## DySrSi$_{4}$N$_{7}$ in P6$_{3}$mc
r2SCAN results
volume: 11.8 Å³ per atom

## TlRb$_{3}$F$_{7}$ in Cm
r2SCAN results
volume: 20.1 Å³ per atom

## OsRhLi$_{4}$O$_{6}$ in C2
r2SCAN results
volume: 9.0 Å³ per atom

## CoO$_{2}$ in Pnnm
r²SCAN+U results
volume: 8.3 Å³ per atom
expt.: CoO2 (Cm): volume = 10.12 Å³/atom (diffraction)